Ge₂Sb₂Se₂Te₃ [#8], +1.5% (001) biaxial strain by LDA => V/N 28.9 Å³/atom
ordered Ga₀.₅Al₀.₅N [#156], +1.5% (0001) biaxial strain by PET-OMat-S (machine-learned potential) => V/N 11.4 Å³/atom
EuCaMn4P4 [P2/m], -0.8% biaxial strain in the (001) plane by MACE-MPA-0 (machine-learned potential) => V/N 16.9 Å³/atom
Na₂CuCl₃ [#164], at p = 12 GPa by PET-MAD-S 1.6 (machine-learned potential) => V/N 16.3 Å³/atom
Li2O [Pn-3m] by PBEsol+SOC => V/N 11.8 Å³/atom [lab value: Li2O (Fm-3m): volume = 8.26 Å³/atom (diffraction)]
Mg8S7Se [P3m1], -1% uniaxial strain along [1-100] by GGA-PBE => V/N 23.4 Å³/atom
Rb6OBr4 [R-3c] by r²SCAN => V/N 37.3 Å³/atom [lab value: volume = 36.95 Å³/atom (diffraction)]
boron nitride [#194] by rVV10 => V/N 9.2 Å³/atom [lab value: volume = 9.04 Å³/atom (diffraction)]
D03 Fe3Ga [Fm-3m], no spin by GGA-PBEsol => V/N 10.8 Å³/atom [lab value: Fe3Ga (Pm-3m): volume = 12.45 Å³/atom (diffraction)]
WNi₂Al [#225], at p = 4 GPa by PET-OMAD-S (machine-learned potential) => V/N 12.3 Å³/atom
Hf₂Ti₂AlN₃ [#194], -2% (0001) biaxial strain by r²SCAN => V/N 12.2 Å³/atom
InGaAlAs₃ [#156], uniaxial strain ∥ [11-20]: +0.75% by GGA-PBE => V/N 25.7 Å³/atom
ordered Ta₀.₅Nb₀.₅W [#10] by GGA-PBEsol => V/N 16.5 Å³/atom
ordered Zn₀.₅Hg₀.₅I₂ [#115], uniaxial strain ∥ [100]: -2.4% by PBE+D3(BJ) => V/N 37.3 Å³/atom
ordered Ge₀.₅Si₀.₅C [#38] by rev-vdW-DF2 => V/N 14.6 Å³/atom
titanium disulfide [#164], +3% (0001) biaxial strain by optB88-vdW => V/N 20.1 Å³/atom [lab value: unstrained TiS2 (P-3m1): volume = 19.14 Å³/atom (diffraction)]